r2SCAN meta-GGA gives Y3BPI [P3m1] (remark: the magnetic order is undecided) a magnetic moment of 0.00 Bohr magnetons per atom. r²SCAN+rVV10 predicts that the (001) surface of Ce2MoN3 [Immm] has a workfunction of 2.32 eV. HSE06 defect energies with mass action predicts that a crystal of MoS2 grown at anion share 1 and a temperature of 1000 °C, with arsenic doping of 10^18.35 per cm³ (remark: in holes, at the solubility limit) has a common logarithm of the doping limit per cubic centimetre of 15.39. G0W0@r²SCAN predicts that Sr2Ca9O11 [C2/m] (start: r²SCAN) has a lowest direct QP gap from one-shot GW starting from r2SCAN of 6.50 eV and an energy difference between the lowest direct and fundamental quasiparticle gaps (G₀W₀, r²SCAN starting point) of 0.25 eV. r²SCAN+rVV10 predicts that LiY2Os [Fm-3m] has a ρ_calc of 7.55 g/cm³, an energy relative to competing phases of -2 meV atom⁻¹, a cohesion energy of 4.90 eV/atom and a density of states at the Fermi level of 0.64 per eV per atom. HSE06+D3 predicts that Tl2Cu2GeS4 [Ibam] has a cell volume per atom of 20.7 Å³/atom. HSE06 hybrid DFT gives Sm2Bi4O9 [P2] (remark: 4f levels left out) a calculated VBM–CBM gap of 1.80 eV. In the lab, CuAlCl4 (P-42c) shows an optical gap of 4.39 eV (powder, diffuse reflectance). HSE06 hybrid DFT predicts that CuAlCl4 [I-4] has a calculated smallest direct gap of 4.76 eV.